{"formula": "MnP-type CrP", "sg": "#62", "measured": "volume 12.47 Å³/atom (diffraction)", "xc": "GGA-PBE", "volume per atom [A^3/atom]": 12}
{"formula": "Ir2Si", "sg": "#194", "measured": "Ir2Si (Pnma): density 17.066 g/cm³ (X-ray)", "xc": "r²SCAN", "ρ [g cm⁻³]": 16.72, "average nearest-neighbor distance [Å]": 2.512, "a-axis lattice constant [Å]": 4.164, "c-axis length [Å]": 5.457, "average distance from the Ir site to its first coordination shell [Å]": 2.715}